Calculated properties

Within r2SCAN meta-GGA, Ta2WGe6 [C222] is found to have a lattice constant a of 4.912 Å, a lattice constant b of 8.585 Å and a lattice constant c of 6.705 Å. Within r2SCAN meta-GGA, Sc substituting for Hf in HfRhPtAl [I-4m2] (1 in 8) is found to have a lattice constant a of 4.134 Å, a lattice constant c of 7.351 Å, a mean distance from the doped site to its 12 nearest neighbours of 2.820 Å and a change in volume per atom of -0.244 %. Within r2SCAN meta-GGA, Se substituting for Te in Y4As3Te [Pmmm] (1 in 4) is found to have a lattice constant a of 4.150 Å, a lattice constant b of 5.883 Å, a lattice constant c of 8.352 Å, a mean distance from the doped site to its 6 nearest neighbours of 2.959 Å and a change in volume per atom of -1.281 %. ordered Ga0.875Al0.125As [Cm] was studied in DFT (PBEsol), where its lattice constant a equals 6.939 Å, its lattice constant b equals 4.006 Å and its lattice constant c equals 26.25 Å. Hf3Zr5N8 [P-1] was studied in r2SCAN meta-GGA, where its lattice constant a equals 3.226 Å, its lattice constant b equals 5.604 Å and its lattice constant c equals 10.68 Å. gallium orthotantalate [C2/m] was studied in HSE06 hybrid DFT, where its lattice constant a equals 12.53 Å, its lattice constant b equals 3.750 Å, its lattice constant c equals 6.685 Å, its density equals 6.958 g/cm³, its mean distance to the nearest neighbour equals 1.884 Å and its β of the conventional cell equals 107.0 °. A (110) film of WTiO4 (about 7 Å thick ({100} on the underlying tetragonal axes)) was studied in DFT (PBEsol), where its lattice constant a equals 5.738 Å, its lattice constant b equals 9.497 Å, its mean distance to the nearest neighbour equals 1.869 Å and its height between the outermost atoms equals 6.906 Å. Within r2SCAN meta-GGA, the point defect Sb(Pb) in Pb2TiNbO6 [P4/mmm] (1 in 8) is found to have a lattice constant a of 4.020 Å, a lattice constant c of 7.999 Å, a mean distance from the doped site to its 12 nearest neighbours of 2.788 Å and a change in volume per atom of 0.927 %. Within r2SCAN meta-GGA, Sc3CoIn2 [P4/mmm] is found to have a lattice constant a of 3.281 Å and a lattice constant c of 11.25 Å. The point defect Lu(Ti) in geikielite (magnesium metatitanate) (1 in 8) was studied in r2SCAN meta-GGA, where its lattice constant a equals 5.102 Å, its lattice constant c equals 13.93 Å, its mean distance from the doped site to its 6 nearest neighbours equals 2.159 Å and its change in volume per atom equals 2.307 %. La2Sb [I4/mmm] was studied in r2SCAN meta-GGA, where its lattice constant a equals 4.655 Å, its lattice constant c equals 18.29 Å, its density equals 6.696 g/cm³, its mean distance to the nearest neighbour equals 3.326 Å and its shortest distance between two atoms equals 3.291 Å. In the lab, it shows a = 4.629, c = 18.098 Å (diffraction) and a density of 6.87 g/cm³ (298 K, X-ray density). Within r2SCAN meta-GGA, the point defect Ga(In) (7-fold site) in Pt3In4 [R-3m] (1 in 16) is found to have a lattice constant a of 4.179 Å, a lattice constant c of 28.86 Å, a mean distance from the doped site to its 7 nearest neighbours of 2.745 Å and a change in volume per atom of -1.300 %. S substituting for O (site 1 of 3) in La2Si2O7 [C2/m] (1 in 21) was studied in r2SCAN meta-GGA, where its lattice constant a equals 7.305 Å, its lattice constant b equals 9.712 Å, its lattice constant c equals 4.740 Å, its mean distance from the doped site to its nearest neighbour equals 2.102 Å and its change in volume per atom equals 1.731 %. Hf8PtAu15Al8 [F-43m] was studied in r2SCAN meta-GGA, where its lattice constant a equals 13.13 Å. Within r2SCAN+D3(BJ), the point defect Sb(S) (site 1 of 4) in 6R-tantalum(IV) sulfide (1 in 16) is found to have a lattice constant a of 3.343 Å, a lattice constant c of 36.19 Å, a mean distance from the doped site to its 3 nearest neighbours of 2.843 Å and a change in volume per atom of 1.308 %. Mg3MoN4 [Pmn21] was studied in r2SCAN meta-GGA, where its lattice constant a equals 6.723 Å, its lattice constant b equals 5.813 Å and its lattice constant c equals 5.221 Å. Within r2SCAN meta-GGA, Zr6Al2P [P-62m] is found to have a lattice constant a of 7.589 Å, a lattice constant c of 3.694 Å, a density of 5.699 g/cm³, a mean distance to the nearest neighbour of 2.818 Å and a mean distance from Al to its 9 nearest neighbours of 2.942 Å. The point defect Al(Ge) in LaAg2SnGe [I4mm] (1 in 5) was studied in r2SCAN meta-GGA, where its lattice constant a equals 4.465 Å, its lattice constant c equals 11.43 Å, its mean distance from the doped site to its 5 nearest neighbours equals 2.597 Å and its change in volume per atom equals -0.003 %. Vanadium incorporated on the Ag sublattice in α-silver gallate (1 in 7) was studied in r2SCAN meta-GGA, where its lattice constant a equals 2.989 Å, its lattice constant c equals 18.66 Å, its mean distance from the doped site to its 2 nearest neighbours equals 1.882 Å and its change in volume per atom equals 0.503 %. Within r2SCAN meta-GGA, the point defect Te(As) (site 1 of 2) in In3PAsSb [Pm] (1 in 4) is found to have a lattice constant a of 7.655 Å, a lattice constant b of 4.432 Å, a lattice constant c of 10.83 Å, a mean distance from the doped site to its 4 nearest neighbours of 2.908 Å and a change in volume per atom of 3.293 %. PVS4 [P-1] was studied in rVV10, where its lattice constant a equals 3.313 Å, its lattice constant b equals 6.015 Å and its lattice constant c equals 6.544 Å. Within r2SCAN meta-GGA, Cu10Zn8InSn [I4/mmm] (remark: doubtful: the k-mesh, or the interpolation on it, may be too coarse) is found to have a lattice constant a of 4.266 Å and a lattice constant c of 29.43 Å. The point defect Zn(Al) in MgCu6Al [P-6m2] (1 in 6) was studied in r2SCAN meta-GGA, where its lattice constant a equals 5.205 Å, its lattice constant c equals 4.240 Å, its mean distance from the doped site to its 12 nearest neighbours equals 2.604 Å and its change in volume per atom equals -0.075 %. Within r2SCAN meta-GGA, the point defect As(S) (5-fold site) in yttrium sesquisulfide [Pnma] (4.17% As) is found to have a lattice constant a of 10.66 Å, a lattice constant b of 3.884 Å, a lattice constant c of 10.54 Å, a mean distance from the doped site to its 5 nearest neighbours of 2.899 Å and a change in volume per atom of 0.750 %. The point defect Sn(Al) (site 2 of 3) in La2Au3AgAl4 [C222] (1 in 12) was studied in r2SCAN meta-GGA, where its lattice constant a equals 6.321 Å, its lattice constant b equals 6.322 Å, its lattice constant c equals 10.58 Å, its mean distance from the doped site to its 4 nearest neighbours equals 2.739 Å and its change in volume per atom equals 1.300 %. KAuS2 [P4/mbm] was studied in HSE06 hybrid DFT, where its lattice constant a equals 7.621 Å, its lattice constant c equals 3.508 Å, its density equals 4.893 g/cm³, its mean distance to the nearest neighbour equals 2.617 Å and its mean distance from S to its 2 nearest neighbours equals 2.353 Å. Within r2SCAN meta-GGA, Cd3ZnSn2O8 [Imm2] is found to have a lattice constant a of 6.314 Å, a lattice constant b of 6.429 Å and a lattice constant c of 9.268 Å. The point defect Pb(Co) in AuCoO2 [P63/mmc] (12.5% Pb) was studied in r2SCAN meta-GGA, where its lattice constant a equals 2.950 Å, its lattice constant c equals 12.26 Å, its mean distance from the doped site to its 6 nearest neighbours equals 2.151 Å and its change in volume per atom equals 5.546 %. Within r2SCAN meta-GGA, the point defect Sb(As) in CuCo2As2O8 [P-1] (1 in 8) is found to have a lattice constant a of 5.105 Å, a lattice constant b of 5.307 Å, a lattice constant c of 6.678 Å, a mean distance from the doped site to its 4 nearest neighbours of 1.885 Å and a change in volume per atom of 1.153 %. MgSnO2 [Fmm2] was studied in r2SCAN+D3(BJ), where its lattice constant a equals 5.386 Å, its lattice constant b equals 16.10 Å and its lattice constant c equals 9.223 Å. Within r2SCAN meta-GGA, vanadium incorporated on the Cu sublattice in 2H delafossite YCuO2 (1 in 8) is found to have a lattice constant a of 3.545 Å, a lattice constant c of 11.33 Å, a mean distance from the doped site to its 2 nearest neighbours of 1.812 Å and a change in volume per atom of 0.659 %. Pt5SSe5Te4 [P3m1] was studied in r2SCAN+D3(BJ), where its lattice constant a equals 3.846 Å and its lattice constant c equals 25.89 Å.